LDA run on cobalt pentlandite (Co9S8), -1% uniaxial deformation along [001] finished: volume = 12.9 A^3/atom [measured: unstrained Co9S8 (Fm-3m): volume = 14.39 Å³/atom (diffraction)]
MACE-MPA-0 (machine-learned potential) run on Sc4AlN5 (space group Immm), +3% biaxial strain in the (001) plane finished: volume = 11.5 A^3/atom
GGA-PBE run on VGaC2 (space group No. 156), +1.5% uniaxial deformation along [0001] finished: N(E) within ~0.2 eV of EF = 0.285 states/eV per atom
PBE+U run on Mn4BaO9 (space group No. 59) finished: volume = 11.9 A^3/atom
r²SCAN run on MoWO5 (space group No. 38) finished: N(E) within ~0.4 eV of EF = 0.320 states/eV per atom
GGA-PBEsol run on PdNiSi2 (space group No. 4), under an applied pressure of 12 GPa finished: longest center-to-vertex distance in the Ni coordination polyhedron = 2.738 Å, (V − V0)/V0 = -5.633 %
GGA-PBEsol run on NbHfCSi (space group No. 160) finished: density = 8.912 g/cm³, average nearest-neighbor distance = 2.336 Å, a-axis length = 3.176 Å, lattice constant c = 19.93 Å, mean bond length between the Hf site and its 3 nearest neighbours = 2.225 Å
GGA-PBEsol run on AgCrSeTe (space group R3m) finished: volume = 26.2 A^3/atom
GGA-PBEsol run on ScInO3 (space group No. 12), in the InGaO3 lattice finished: calculated minimum vertical band gap = 3.402 eV
LDA run on PbGa2 (space group No. 164) finished: volume = 22.5 A^3/atom
GGA-PBEsol run on ordered In0.25Ga0.25Al0.5N (space group No. 156) finished: a-axis length = 3.223 Å, lattice constant c = 21.13 Å, density = 5.147 g/cm³, average nearest-neighbor distance = 1.929 Å, shortest In–neighbor distance in the first coordination shell = 2.069 Å, longest center-to-vertex distance in the In coordination polyhedron = 2.176 Å
LDA run on Ti3TaSi4 (space group No. 47), (001) biaxial strain, ε = +1.6% finished: calculated E_gap = 0.00 eV
GGA-PBE run on ordered Hf0.25Ti0.25Zr0.5Se2 (space group No. 21) finished: volume = 26.2 A^3/atom
GLLB-SC run on 2H-WTe2 (space group P63/mmc) finished: calculated E_gap = 1.15 eV [measured: WTe2 (1T' monolayer, Pmn21): band gap = 0.06 eV (monolayer, film, ARPES)]
LDA run on Ti2N2O (space group Cmc21) finished: effective mass of electrons = 0.91 m_0
GGA-PBE run on CsCl-type PdMg finished: volume = 16.2 A^3/atom [measured: volume = 15.78 Å³/atom (diffraction)]